Task: estimate the PBE+D3(BJ) result for GaBNAs in P-6m2.
Answer: volume 16.8 Å³/atom

Q: What does MACE-MPA-0 (machine-learned potential) give for cubic PbZrO$_3$ in Pm$\bar{3}$m, cubic (Pmmm initial structure)?
A: The volume is 14.9 Å³/atom.
As measured, PbZrO3 (Pbam) has a volume of 14.27 Å³/atom (100 K, diffraction).

Task: estimate the DFT (LDA) result for Ge1 Sb2 Te4 in R3m, rhombohedral.
Answer: volume 29.8 Å³/atom

Task: estimate the SevenNet-0 (machine-learned potential) result for La2 Ni1 O10 Ti3 in I$\bar{4}$m2, tetragonal.
Answer: volume 12.5 Å³/atom

Q: What does PET-OMat-S (machine-learned potential) give for Al1 Co1 Mn1 Si1 in F$\bar{4}$3m, cubic (uniaxially strained by +1.5% along [111])?
A: The volume is 11.2 Å³/atom.

Q: What does MACE-MPA-0 (machine-learned potential) give for O4 Ti1 V1 in Cmmm, orthorhombic (biaxially strained by +2% in the (001) plane)?
A: The volume is 10.8 Å³/atom.

Task: estimate the rigid-ion Morse (force field) result for Ge1 O8 Ti3 in Cm, monoclinic.
Answer: volume 11.1 Å³/atom

Task: estimate the DFT-r2SCAN result for D019 Ti$_3$Ga in P6$_3$/mmc, hexagonal.
Answer: volume 16.2 Å³/atom
Measurements on it find a volume of 16.54 Å³/atom (diffraction).

Q: What does PBE+D3(BJ) give for Al1 P1 S4 in P$\bar{4}$2c, tetragonal (biaxially strained by +3% in the (001) plane)?
A: The volume is 23.8 Å³/atom.
When unstrained Al1 P1 S4 (P222) is measured, the volume is 23.99 Å³/atom (diffraction).

Q: What does PET-OMat-S (machine-learned potential) give for Ge1 Pb1 S1 Se1 in Pmm2, orthorhombic?
A: The volume is 26.7 Å³/atom.

Task: estimate the DFT-r2SCAN result for ScAlN2 in R-3m.
Answer: volume 9.9 Å³/atom

Q: What does DFT-PBEsol give for spinel LiCr$_2$O$_4$?
A: The volume is 9.7 Å³/atom.